When Ca$_2$MnSbO$_6$ (C2/m, monoclinic) (+1.2% shear deformation between [001] and [010]) is calculated with r2SCANh (remark: not the ground state), the largest spin moment on one atom is 3.470 μB.
We ran PBEsol on Fe$_7$Pb$_7$F$_{34}$ (C2/m, monoclinic) (remark: not the ground state) and found that its largest spin moment on one atom is 3.951 μB.
We ran HSE06 on Mn$_6$S$_4$SeTe (Cm, monoclinic) (uniaxially strained by +1.5% along [001]) (remark: not the ground state) and found that its largest spin moment on one atom is 4.604 μB, its energy relative to the unstrained cell is 0.818 meV/atom and its uniaxial stress, positive in tension is 0.714 GPa.
When CrNiF$_6$ (R-3, rhombohedral) ((0001) biaxial strain, ε = -2%) is calculated with r²SCAN, the largest spin moment on one atom is 1.823 μB, the energy relative to the unstrained cell is 1.657 meV/atom and the mean in-plane stress, positive in tension is -1.240 GPa.
We ran HSE06 on Sr$_3$ZrFeRuO$_9$ (P3m1, trigonal) and found that its largest spin moment on one atom is 1.995 μB.
We ran PBEsol on Sc$_3$CoIn$_2$ (P4/mmm, tetragonal) (at a pressure of 10 GPa) (remark: doubtful) and found that its largest spin moment on one atom is 0.509 μB.
When LiCrS$_2$ (C2/m, monoclinic) (at a pressure of 3 GPa) is calculated with mBJ, the largest spin moment on one atom is 2.684 μB. Measurements on LiCrS2 (phase not stated) at ambient pressure find an ordered moment of 2.26 μB (for Cr, 4.2 K).
When BaLaNiPO$_6$ (Cm, monoclinic) is calculated with GAM, the largest spin moment on one atom is 1.539 μB.
We ran MS0 on NbVI$_6$ (P-31m, trigonal) and found that its largest spin moment on one atom is 2.455 μB.
When C4H12Br4CuN2 (C2/c) (at 3 GPa) is calculated with HSE06+D3, the largest spin moment on one atom is 0.544 μB.
We ran WC on CuFeO$_2$ (P6$_3$/mmc, hexagonal) (+−+− spin arrangement) and found that its largest spin moment on one atom is 1.055 μB and its energy relative to the parallel start is 4.121 meV per Fe atom. As measured, CuFeO2 (R-3m) has an ordered moment of 4.4 μB (for Fe, by neutron diffraction).
We ran HSE06 on Ni2CoGaO6 (R3) (+2% biaxial strain in the (0001) plane) and found that its largest spin moment on one atom is 1.635 μB.
We ran PBEsol on MoCo (Pm-3m) (on the lattice of TiCo) and found that its largest spin moment on one atom is 1.329 μB.
We ran SCAN+rVV10 on K$_2$RuI$_6$ (Fm-3m, cubic) and found that its largest spin moment on one atom is 1.388 μB.
We ran HSE12 on Cu2Cr3TaS8 (R-3m) (remark: not the ground state) and found that its largest spin moment on one atom is 2.986 μB.
We ran r²SCAN on Cu2FeGeSe4 (Pmn21) (remark: not the ground state) and found that its largest spin moment on one atom is 3.204 μB.